{"formula": "CuZr", "sg": "Pm3̄m", "xc": "PET-OMat-S (machine-learned potential)", "VRH shear modulus G [GPa]": 24.15, "polycrystalline Young's modulus (Hill) [GPa]": 67.70, "elastic stiffness constant C11 [GPa]": 126.9, "elastic stiffness constant C12 [GPa]": 108.0, "elastic stiffness constant C44 [GPa]": 44.41, "Poisson's ratio (Voigt–Reuss–Hill average)": 0.401, "observed": "CuZr (amorphous): shear modulus = 31.25 GPa (metallic glass), Young's modulus = 85 GPa (melt-spun metallic glass ribbon), Poisson's ratio = 0.36 (293 K)"}
{"formula": "Pb₂HfTiO₆", "sg": "Fm3̄m", "xc": "SevenNet-0 (machine-learned potential)", "VRH shear modulus G [GPa]": 57.84, "polycrystalline Young's modulus (Hill) [GPa]": 155.8, "elastic stiffness constant C11 [GPa]": 287.8, "elastic stiffness constant C12 [GPa]": 109.8, "elastic stiffness constant C44 [GPa]": 43.03, "Poisson's ratio (Voigt–Reuss–Hill average)": 0.346}
{"formula": "PdCd₃", "sg": "Pm3̄m", "case": "fixed PdAu₃ cell", "xc": "MACE-MPA-0 (machine-learned potential)", "VRH shear modulus G [GPa]": 36.40, "polycrystalline Young's modulus (Hill) [GPa]": 99.92, "elastic stiffness constant C11 [GPa]": 155.6, "elastic stiffness constant C12 [GPa]": 118.1, "elastic stiffness constant C44 [GPa]": 56.64, "Poisson's ratio (Voigt–Reuss–Hill average)": 0.372}
{"formula": "ReMnAl₂Pb₂", "sg": "P4̄m2", "xc": "PET-OMat-S (machine-learned potential)", "VRH shear modulus G [GPa]": 40.57, "polycrystalline Young's modulus (Hill) [GPa]": 102.7, "elastic stiffness constant C11 [GPa]": 142.2, "elastic stiffness constant C12 [GPa]": 48.28, "elastic stiffness constant C13 [GPa]": 39.65, "elastic stiffness constant C33 [GPa]": 120.0}
{"formula": "wurtzite aluminum antimonide", "sg": "P6₃mc", "xc": "revPBE+D3(BJ)", "VRH shear modulus G [GPa]": 30.42, "polycrystalline Young's modulus (Hill) [GPa]": 77.68, "elastic stiffness constant C11 [GPa]": 102.9, "elastic stiffness constant C12 [GPa]": 40.43, "elastic stiffness constant C13 [GPa]": 28.22, "observed": "AlSb (F-43m): shear modulus = 31.9 GPa, Young's modulus = 83 GPa (polycrystal, 298 K)"}
{"formula": "ordered W₀.₅Mo₀.₅O₃", "sg": "P4/mmm", "xc": "PET-OMat-S (machine-learned potential)", "VRH shear modulus G [GPa]": 127.3, "polycrystalline Young's modulus (Hill) [GPa]": 316.8, "elastic stiffness constant C11 [GPa]": 561.9, "elastic stiffness constant C12 [GPa]": 29.41, "elastic stiffness constant C13 [GPa]": 28.07, "elastic stiffness constant C33 [GPa]": 561.5}
{"formula": "rutile nickel fluoride", "xc": "PBEsol", "remark": "doubtful", "VRH shear modulus G [GPa]": 27.07, "polycrystalline Young's modulus (Hill) [GPa]": 75.82, "Poisson's ratio (Voigt–Reuss–Hill average)": 0.400, "longitudinal wave velocity of the polycrystalline aggregate [km s⁻¹]": 5.759, "aggregate shear-wave velocity VS [km s⁻¹]": 2.349, "observed": "shear modulus = 45.9 GPa (rutile, 300 K, Hill average from single-crystal elastic constants, ultrasonic pulse), Poisson's ratio = 0.331 (rutile, 300 K, Hill average from single-crystal elastic constants, ultrasonic pulse), longitudinal speed of sound = 6.147 km/s (rutile, 300 K, isotropic Hill average from single-crystal elastic constants, ultrasonic pulse), transverse speed of sound = 3.088 km/s (rutile, 300 K, isotropic Hill average from single-crystal elastic constants, ultrasonic pulse)"}
{"formula": "FeNiSi4", "sg": "P4/mmm", "xc": "PET-OMat-S (machine-learned potential)", "VRH shear modulus G [GPa]": 42.70, "polycrystalline Young's modulus (Hill) [GPa]": 116.5, "elastic stiffness constant C11 [GPa]": 208.8, "elastic stiffness constant C12 [GPa]": 96.02, "elastic stiffness constant C13 [GPa]": 126.3, "elastic stiffness constant C33 [GPa]": 176.6}
{"formula": "Al2AsSb", "sg": "R3m", "xc": "PET-OMAD-S (machine-learned potential)", "VRH shear modulus G [GPa]": 31.27, "polycrystalline Young's modulus (Hill) [GPa]": 79.23, "elastic stiffness constant C11 [GPa]": 102.3, "elastic stiffness constant C12 [GPa]": 33.63, "elastic stiffness constant C13 [GPa]": 31.58, "elastic stiffness constant C33 [GPa]": 112.2}
{"formula": "Ga₂AlBSb₄", "sg": "Pm", "xc": "MACE-MPA-0 (machine-learned potential)", "VRH shear modulus G [GPa]": 26.18, "polycrystalline Young's modulus (Hill) [GPa]": 68.22}
{"formula": "r-BN", "sg": "R3m", "xc": "GFN1-xTB (tight binding)", "VRH shear modulus G [GPa]": 78.96, "polycrystalline Young's modulus (Hill) [GPa]": 195.9, "elastic stiffness constant C11 [GPa]": 838.7, "elastic stiffness constant C12 [GPa]": 238.8, "elastic stiffness constant C13 [GPa]": 1.21, "observed": "BN (cubic (c-BN), F-43m): shear modulus = 405 GPa; BN (hexagonal, P63/mmc): Young's modulus = 35 GPa (ceramic, hot-pressed, perpendicular direction)"}
{"formula": "Ta2WGe6", "sg": "C222", "xc": "PET-MAD-S 1.6 (machine-learned potential)", "VRH shear modulus G [GPa]": 111.8, "polycrystalline Young's modulus (Hill) [GPa]": 268.9}